Computed values

GaSn2Bi (space group No. 160) by r2SCAN => formation energy 0.01 eV/atom
Nd2Be2GeO7 (space group No. 113) by r2SCAN => formation energy -3.08 eV/atom
Pr12Ni6Ge (space group No. 204) by r2SCAN => formation energy -0.25 eV/atom
Y6MgSi2S14 (space group P3) by r2SCAN => formation energy -1.93 eV/atom
Cu20CrO12(AsO4)7 (space group P1) by r2SCAN+U => formation energy -1.09 eV/atom
Mn2Pd5In (space group No. 55) by r2SCAN => formation energy -0.53 eV/atom
WP4 (space group No. 15) by r2SCAN => formation energy -0.29 eV/atom
YNi6Si4 (space group No. 187) by r2SCAN => formation energy -0.68 eV/atom
AlSe (space group No. 160) by rev-vdW-DF2 => formation energy -0.73 eV/atom
Na2Te4O9 (space group No. 2) by HSE06 => formation energy -1.18 eV/atom
TcAs4 (space group P-1) by r2SCAN => formation energy -0.19 eV/atom
Sc6Zr2O (space group No. 164) by r2SCAN => formation energy -0.68 eV/atom
Pb4SnTeS4 (space group No. 160) by r2SCAN => formation energy -0.57 eV/atom
AcNiAl (space group No. 198) by r2SCAN => formation energy -0.47 eV/atom
CuNi7S16 (space group No. 148) by r2SCAN => formation energy -0.40 eV/atom
Bi3SiS6 (space group No. 36) by r2SCAN+rVV10 => formation energy -0.43 eV/atom
TlCdCl3 (space group No. 62) by HSE06+D3 => formation energy -1.28 eV/atom
Y3Ni2Ge3 (space group No. 63) by r2SCAN => formation energy -0.88 eV/atom
SrO2 (space group No. 15) by r2SCAN => formation energy -2.10 eV/atom [expt.: SrO2 (I4/mmm): formation enthalpy -631.4 kJ/mol (298 K)]
orthorhombic HoFeO3 by r2SCAN+rVV10 => formation energy -2.91 eV/atom [expt.: formation enthalpy -1364 kJ/mol (298.15 K, solid-state electrochemical cells and DSC)]
NdZnAsO (space group No. 129) by r2SCAN+rVV10 => formation energy -2.02 eV/atom
CdSb2O6 (space group No. 162) by r2SCAN+rVV10 => formation energy -1.60 eV/atom
Ac4Ir6O19 (space group No. 197) by r2SCAN => formation energy -1.93 eV/atom
Sc3GeSe2 (space group No. 71) by r2SCAN => formation energy -1.60 eV/atom